Simulation summary

| compound | space group | method | remark | result | experiment |
|---|---|---|---|---|---|
| B<sub>3</sub>Ca<sub>5</sub>FO<sub>9</sub> | Cm | GW (G₀W₀@r2SCAN) | - | calculated E<sub>g</sub>^dir 7.32 eV; quasiparticle renormalization factor Z at the VBM 0.80; Z<sub>CBM</sub> 0.87 | - |
| O<sub>12</sub>P<sub>4</sub>Sb | C2/c | HSE06 | - | calculated E<sub>g</sub>^dir 1.26 eV; calculated SOC-corrected band gap 1.23 eV | - |
| C12H14O2 | P-1 | HSE06 | - | calculated E<sub>g</sub>^dir 5.70 eV; calculated SOC-corrected band gap 5.68 eV | - |
| C<sub>13</sub>H<sub>15</sub>NO<sub>6</sub> | P-1 | HSE06 | - | calculated E<sub>g</sub>^dir 3.87 eV; calculated SOC-corrected band gap 3.70 eV | - |
| Ni-diopside (CaNiO<sub>6</sub>Si<sub>2</sub>) | - | HSE06 | - | calculated E<sub>g</sub>^dir 6.04 eV | - |
| CrNi<sub>2</sub>O<sub>24</sub>P<sub>6</sub>Ti<sub>3</sub> | R3 | HSE06 | - | calculated E<sub>g</sub>^dir 1.45 eV | - |
| AuBrCl<sub>2</sub>K | C2/m | HSE06 | - | calculated E<sub>g</sub>^dir 1.64 eV; calculated SOC-corrected band gap 1.50 eV; calculated direct gap E<sub>g</sub>,dir with spin-orbit coupling included 1.55 eV | - |
| α-F<sub>4</sub>Zr | - | r²SCAN | - | calculated E<sub>g</sub>^dir 5.83 eV | - |
| tetragonal C<sub>2</sub>Sr | I4/mmm | HSE06 | - | calculated E<sub>g</sub>^dir 3.80 eV; calculated SOC-corrected band gap 2.94 eV | - |
| C16H12CdN6O4 | C2/c | HSE06 | - | calculated E<sub>g</sub>^dir 3.14 eV; calculated SOC-corrected band gap 3.14 eV | - |
| mullite-type Al<sub>5</sub>BO<sub>9</sub> | - | HSE06 | - | calculated E<sub>g</sub>^dir 6.82 eV; calculated SOC-corrected band gap 6.79 eV | - |
| KLi<sub>3</sub>O<sub>4</sub>Pb | P-1 | GW (G₀W₀@r2SCAN) | - | calculated E<sub>g</sub>^dir 3.82 eV; quasiparticle renormalization factor Z at the VBM 0.73; Z<sub>CBM</sub> 0.79; calculated SOC-corrected band gap 3.76 eV; calculated direct gap E<sub>g</sub>,dir with spin-orbit coupling included 3.84 eV | - |
| As<sub>2</sub>CsO<sub>8</sub>Pu | P-3 | HSE06 | - | calculated E<sub>g</sub>^dir 2.63 eV | - |
| Bi<sub>2</sub>CeK<sub>3</sub>Se<sub>6</sub> | C2/m | HSE06 | - | calculated E<sub>g</sub>^dir 2.73 eV | - |
| AuBr<sub>5</sub>Tl<sub>2</sub> | C2/m | HSE06 | - | calculated E<sub>g</sub>^dir 1.57 eV; calculated SOC-corrected band gap 1.37 eV; calculated direct gap E<sub>g</sub>,dir with spin-orbit coupling included 1.56 eV | - |
| UVN2 | Pnma | HSE06 | - | calculated E<sub>g</sub>^dir 0.20 eV | - |
| BaO<sub>10</sub>Sm<sub>2</sub>Ti<sub>3</sub> | Cmcm | HSE06 | 4f levels left out | calculated E<sub>g</sub>^dir 3.62 eV | - |
| CoO<sub>6</sub>Sr<sub>2</sub>Tc | P-1 | HSE06 | - | calculated E<sub>g</sub>^dir 1.48 eV | - |
| S<sub>4</sub>SnTe | C2/m | HSE06 | - | calculated E<sub>g</sub>^dir 1.65 eV; calculated SOC-corrected band gap 1.15 eV; calculated direct gap E<sub>g</sub>,dir with spin-orbit coupling included 1.61 eV | - |
| BiCuO<sub>8</sub>W<sub>2</sub> | P-1 | HSE06 | - | calculated E<sub>g</sub>^dir 2.44 eV; calculated SOC-corrected band gap 1.80 eV; calculated direct gap E<sub>g</sub>,dir with spin-orbit coupling included 1.80 eV | smallest direct gap = 1.95 eV (triclinic, powder, UV-vis absorption) |
| AgAuSe<sub>4</sub> | P2/c | HSE06 | - | calculated E<sub>g</sub>^dir 1.34 eV; calculated SOC-corrected band gap 0.59 eV; calculated direct gap E<sub>g</sub>,dir with spin-orbit coupling included 1.35 eV | - |
| LiLa2CuO2S2 | P-4m2 | HSE06 | - | calculated E<sub>g</sub>^dir 3.33 eV; calculated SOC-corrected band gap 3.32 eV | - |
| BrH<sub>12</sub>N<sub>7</sub>P<sub>2</sub> | P-1 | HSE06 | - | calculated E<sub>g</sub>^dir 6.00 eV; calculated SOC-corrected band gap 5.98 eV | - |
| K2NaNpO5 | Immm | HSE06 | - | calculated E<sub>g</sub>^dir 3.12 eV; calculated SOC-corrected band gap 2.59 eV; calculated direct gap E<sub>g</sub>,dir with spin-orbit coupling included 2.74 eV | - |